Simulation summary

Ta8Ni3Pt [P422] by PET-OMat-S (machine-learned potential) → volume 16 A^3/atom
lead metavanadate [P-31m, trigonal] by DFT (PBEsol) → volume 12 A^3/atom
MgZn5Se2Te4 [P3m1] by PET-MAD-S 1.6 (machine-learned potential) → volume 27 A^3/atom
Ga<sub>4</sub>C<sub>2</sub>SSe [I-4, tetragonal] by PET-OMat-S+D3(BJ) (machine-learned potential) → volume 16 A^3/atom
SrAg3 [R-3m] by HSE06 hybrid DFT → volume 26 A^3/atom
Mg-Y-Ni-Sn compound MgY<sub>2</sub>Ni<sub>4</sub>Sn<sub>3</sub> [P-4m2, tetragonal] by PET-OMat-S (machine-learned potential) → volume 19 A^3/atom
Ba2CaOsO6 [I4/m] by r2SCAN meta-GGA (remark: not the ground state) → volume 15 A^3/atom; vs expt.: Ba2CaOsO6 (Fm-3m): volume 14.60 Å³/atom (diffraction)
manganese nickel iridium silicide (Mn<sub>3</sub>Ni<sub>2</sub>IrSi<sub>6</sub>) [C2/m, monoclinic] by r2SCAN meta-GGA → volume 11 A^3/atom
B2 PdIn, under biaxial strain of +3.6% in the (110) plane by optB86b-vdW → volume 18 A^3/atom
C<sub>12</sub>H<sub>4</sub>F<sub>4</sub>Cl<sub>2</sub>Se<sub>2</sub> [P-1, triclinic], [010] axis strained uniaxially by -1.5% by r²SCAN+D3(BJ) → volume 13 A^3/atom
rubidium lead triiodide [R-3c, rhombohedral] by PET-OMat-S (machine-learned potential) → volume 49 A^3/atom
Nb-Au compound NbAu<sub>4</sub> [I4/m, tetragonal] by DFT (PBEsol) → volume 17 A^3/atom